{"compound": "HgZn3S4", "space_group": "P3m1", "system": "+2% biaxial strain in the (0001) plane", "method": "GLLB-SC", "electron effective mass [mₑ]": 0.16}
{"compound": "C6H2B2Cl2O4", "space_group": "P-1", "system": "at 4 GPa", "method": "LDA", "remark": "doubtful", "orientationally averaged effective hole mass (harmonic average) [mₑ]": 1.316}
{"compound": "Sn2InNi2", "space_group": "P3m1", "method": "r2SCAN", "computed band gap [eV]": 0.00}
{"compound": "C16H6S6", "space_group": "C2/c", "system": "at 1.5 GPa", "method": "r2SCAN+D3(BJ)", "remark": "doubtful", "electron effective mass [mₑ]": 2.42}
{"compound": "ZrAl2BaO6", "space_group": "P21/c", "system": "at 2.5 GPa", "method": "rigid-ion Morse (force field)", "volume [A^3/atom]": 13.1}
{"compound": "LuSeO3F", "space_group": "P-1", "method": "r2SCAN", "longest O–neighbour distance in the first coordination sphere [Å]": 1.733}
{"compound": "Sr4Ca2SnGeSe8", "space_group": "C2/m", "method": "r2SCAN", "computed band gap [eV]": 1.94}
{"compound": "Pd5Co3", "space_group": "Pmm2", "method": "r2SCAN", "computed band gap [eV]": 0.00}
{"compound": "L12 PtFe3", "method": "EAM (force field)", "volume [A^3/atom]": 11.9, "expt.": "volume 14.49 Å³/atom (diffraction)"}
{"compound": "Al2B2P3Sb", "space_group": "R3m", "method": "PBEsol", "electron effective mass [mₑ]": 0.36}
{"compound": "ZnPbSeTe", "space_group": "P3m1", "method": "SevenNet-l3i5 (machine-learned potential)", "volume [A^3/atom]": 34.0}
{"compound": "Sn2PbTe3", "space_group": "P-3m1", "method": "mBEEF", "enthalpy of formation [eV/atom]": -0.29}
{"compound": "chalcopyrite SnZnSb2", "system": "uniaxial [100] strain of -1.5%", "method": "HSE06", "computed smallest valence-to-conduction band gap at the same k-point [eV]": 0.449, "strain energy Es [meV per atom]": 1.093, "applied uniaxial stress (σ > 0 for tension) [GPa]": -0.721, "expt.": "unstrained SnZnSb2 (I-42d): band gap 0.4 eV"}
{"compound": "ScTe", "space_group": "P63/mmc", "system": "under biaxial strain of -0.75% in the (10-10) plane", "method": "HISS", "strain energy Es [meV per atom]": 1.034, "avg. in-plane stress (+ = tension) [GPa]": -0.818}
{"compound": "AuZnPd2Pt4Mg8", "space_group": "P2/m", "method": "r2SCAN", "DOS within ~0.4 eV of EF [states/eV per atom]": 0.328}
{"compound": "NaLiGeTeO6", "space_group": "R3", "system": "-1% biaxial strain in the (0001) plane", "method": "PBEsol", "electron effective mass [mₑ]": 0.49}